LaYSnSe5 (Pmc2_1), no spin
functional: r2SCAN+rVV10
average volume per atom: 24.7 Å3/atom

TaNb3Mn8Sn4 (310) surface (Pm-3m)
functional: r2SCAN
surface formation energy: 1.56 J/m^2

pyrite-type OsTe2, compare: structure
functional: PBEsol
volume V from the PBE functional revised for solids (PBEsol): 21.77 Å3/atom
PBEsol formation enthalpy ΔHf at 0 K: -0.097 eV/atom
observed: volume 21.81 Å³/atom (diffraction)

SrGdMnRhO6 (P21)
functional: r2SCAN+U
formation energy from the elements: -2.48 eV/atom

AgInS2 (R-3m)
functional: HSE06
calculated band gap Eg: 0.91 eV
observed: AgInS2 (I-42d): band gap 1.87 eV (300 K)

orthorhombic FeGaO3
functional: r2SCAN+U
average volume per atom: 10.5 Å3/atom

Al2SnO5 (P2_1/c)
functional: r2SCAN+rVV10
calculated direct gap Eg^dir: 3.00 eV

Fe2AlVO6 (P1)
functional: r2SCAN+U
maximum local magnetic moment: 3.85 μB
magnetization: 0.00 T
min(E_non-FM) − EFM: -31 meV per magnetic atom

Fe3Co5 (P4/mmm), double counting: fixed, kelvin: 600
functional: r2SCAN+DMFT at 600 K with a fixed double counting, paramagnetic
calculated paramagnetic-phase band gap from dynamical mean-field theory: 0.0 eV
maximum persistent local magnetic moment along one axis in the paramagnetic state (DMFT): 2.30 μB
largest equal-time local moment ⟨m_z²⟩^(1/2) from dynamical mean-field theory (DMFT): 2.61 μB

Fe2PdAs2 (I4/mmm), double counting: fixed, bands: r2scan, kelvin: 600
functional: r2SCAN+DMFT at 600 K with a fixed double counting, paramagnetic
calculated paramagnetic-phase band gap from dynamical mean-field theory: 0.0 eV
maximum persistent local magnetic moment along one axis in the paramagnetic state (DMFT): 1.08 μB
largest equal-time local moment ⟨m_z²⟩^(1/2) from dynamical mean-field theory (DMFT): 2.00 μB

Ba2GeTe2Se2 (Pnma)
functional: HSE06
calculated band gap Eg: 1.70 eV

MnNbO4 (Cc)
functional: r2SCAN+U
mass density: 5.22 g/cm3
observed: MnNbO4 (rutile, P42/mnm): density 5.02 g/cm³ (293 K, pycnometry)

KCoO2 (I-42d)
functional: r2SCAN+U
mass density: 3.65 g/cm3
energy relative to competing phases: 18 meV atom⁻¹
observed: KCoO2 (tetragonal, P4/nmm): density 3.65 g/cm³ (powder, directly measured, not X-ray density)

Ca2SnS4 (P2_1/m)
functional: TASK
calculated Eg^dir − Eg (TASK): 0.00 eV

BiPa2S6 (201) surface (C2/m)
functional: r2SCAN+rVV10
WF: 5.01 eV

TiSbCO5 (C2/m)
functional: r2SCAN+U+rVV10
mass density: 4.18 g/cm3
energy relative to competing phases: 120 meV atom⁻¹

Zr2WCrB2N2 (Amm2), no spin
functional: r2SCAN
bulk modulus: 291 GPa

BeB2O4 (Pmn21)
functional: r2SCAN
bulk modulus: 211 GPa

Ag2BiGeO5 (P-1), temperature: 1000
functional: PET-MAD, by classical dynamics
average coefficient of linear thermal expansion between 300 K and 1000 K from MD simulations using a universal machine-learning potential: 15.2 ×10⁻⁶ K⁻¹

anti-Ruddlesden–Popper Ba4As2O (I4/mmm)
functional: r2SCAN+rVV10
magnetic moment: 0.00 μB per atom

Nb10V14GaSn7H2 (Pmmm), (011) surface
functional: r2SCAN
surface formation energy: 1.90 J/m^2

Mg5CrAs4 (Pm)
functional: r2SCAN+rVV10
average volume per atom: 20.6 Å3/atom

CTeO5 (P21/c)
functional: r2SCAN+rVV10
average volume per atom: 14.8 Å3/atom

Sr4Mg3Zn5P8 (P3m1)
functional: LAK
mass density: 3.77 g/cm3
energy relative to competing phases: 2 meV atom⁻¹